{"formula": "orthorhombic Ag2CdSiS2Se2(110)", "sg": "No. 42", "case": "film thickness 14.1 Å", "xc": "r2SCAN", "E_surf [J m-2]": 0.6}
{"formula": "YZnPS", "case": "Br substituting for S in a sheet, 1 in 8", "xc": "r2SCAN+D3(BJ)-ATM", "remark": "doubtful", "WF [eV]": 4.6}
{"formula": "inverse Heusler Mn2FeGa(110)", "sg": "No. 216", "case": "film thickness 6.0 Å", "xc": "HSE06", "density of states within about 0.2 eV of the Fermi energy [states/eV per atom]": 0.243, "spin polarisation in the vicinity of the Fermi level [%]": 34.77, "maximum spin magnetic moment on a single atom [μB]": 4.045}
{"formula": "PtGeS", "sg": "Pca21", "case": "(100) surface, 5.9 Å film", "xc": "LDA", "remark": "doubtful: it includes the strain energy of another functional's geometry", "E_surf [J m-2]": 0.9}
{"formula": "Sc3Co2Si3", "sg": "Cmcm", "case": "Zn substituting for Si (next to 3 Co, 5 Sc and 1 Si), 1 in 18", "xc": "v2-sregTM", "density of states within about 0.4 eV of the Fermi energy [states/eV per atom]": 0.659}
{"formula": "monoclinic NaLaCoWO6", "sg": "No. 11", "case": "neutral V_Na, supercell of 40 atoms", "xc": "r2SCAN", "average nearest-neighbor outward relaxation at the defect site [Å]": 0.095, "largest atomic shift in the host crystal [Å]": 0.156}
{"formula": "tetragonal Pd3Se(100)", "sg": "No. 82", "case": "film thickness 12.6 Å", "xc": "r2SCAN", "remark": "doubtful: the cells may differ in a second way, such as a distortion that only some of them made, so their differences needn't come from the stated change", "WF [eV]": 5.1}
{"formula": "trigonal Sn2AsTe", "sg": "No. 164", "case": "Se_Te (site 2 of 2), 1-in-9 replacement", "xc": "PBEsol", "ΔE_sub [eV]": -0.3}
{"formula": "monoclinic LaIrO5", "sg": "No. 15", "xc": "r2SCAN", "density of states within about 0.4 eV of the Fermi energy [states/eV per atom]": 0.416, "spin polarisation in the vicinity of the Fermi level [%]": 32.33, "maximum spin magnetic moment on a single atom [μB]": 0.652}
{"formula": "hexagonal IrAl2(10-10)", "sg": "No. 189", "case": "film thickness 12.3 Å", "xc": "HSE06", "calculated energy band gap [eV]": 0.0}
{"formula": "rhombohedral Hf2Ta5NbC6", "sg": "No. 160", "case": "distant pair", "xc": "r2SCAN", "density of states within about 0.4 eV of the Fermi energy [states/eV per atom]": 0.382, "energy of the pair relative to the two isolated defects [eV]": -0.040}
{"formula": "cubic In3GaSe4", "sg": "No. 221", "xc": "PBEsol", "compression modulus [GPa]": 62}
{"formula": "ScPS4", "case": "Pb_Sc in a sheet, 1-in-6 replacement", "xc": "LDA", "total spin moment per cell [μB]": 0.999, "maximum spin magnetic moment on a single atom [μB]": 0.183}
{"formula": "tetragonal TiFePt2", "sg": "No. 139", "xc": "PET-OMat-S (machine-learned potential)", "compression modulus [GPa]": 161}
{"formula": "CrS2", "sg": "R3m", "case": "sheet, 3 layers", "xc": "LAK", "remark": "doubtful", "EA [eV]": 5.2}
{"formula": "MnCu2Zn6", "sg": "C2/m", "xc": "r2SCAN", "remark": "not the ground state", "unit-cell parameter a [Å]": 11.32, "lattice parameter b [Å]": 3.780, "lattice constant c [Å]": 5.948, "D_calc [g/cc]": 7.918, "mean nearest-neighbour distance [Å]": 2.611, "β angle of the conventional unit cell [°]": 108.8}
{"formula": "cubic MgSc2In", "sg": "No. 225", "case": "neutral V_Mg, 32-site supercell, all Δμ = 0 relative to the elemental phases", "xc": "r2SCAN+D3(BJ)-ATM", "formation enthalpy [eV]": 1.0}
{"formula": "tetragonal Pd4Au3Al(100)", "sg": "No. 139", "case": "film thickness 10.2 Å", "xc": "r2SCAN", "E_surf [J m-2]": 1.4}
{"formula": "Gd2S3-type Sc2O3", "xc": "HSE06", "mean atomic volume [Å³/atom]": 10, "experiment": "Sc2O3 (Ia-3): volume = 11.92 Å³/atom (diffraction)"}
{"formula": "trigonal ScHf3Zn8", "sg": "No. 156", "case": "neutral V_Hf (next to 4 Hf and 12 Zn), supercell of 36 atoms", "xc": "rev-vdW-DF2", "density of states within about 0.4 eV of the Fermi energy [states/eV per atom]": 0.811}
{"formula": "orthorhombic VIr5", "sg": "No. 65", "xc": "vdW-DF2", "calculated energy band gap [eV]": 0.0}
{"formula": "rhombohedral Nb2V3Fe", "sg": "No. 166", "case": "Mo_Fe, 1-in-4 replacement", "xc": "PBEsol", "density of states within about 0.4 eV of the Fermi energy [states/eV per atom]": 0.920}
{"formula": "1T-VS2", "sg": "No. 164", "case": "Mo_V, 1-in-9 replacement", "xc": "rVV10", "density of states within about 0.4 eV of the Fermi energy [states/eV per atom]": 0.572, "spin polarisation in the vicinity of the Fermi level [%]": 12.83, "total spin moment per cell [μB]": 2.627, "maximum spin magnetic moment on a single atom [μB]": 0.362}
{"formula": "trigonal Hg3Zn5S3Se5", "sg": "No. 156", "xc": "HSE06", "calculated largest E_g near the Fermi energy [eV]": 0.883, "calculated energy gap between occupied and unoccupied states [eV]": 0.883}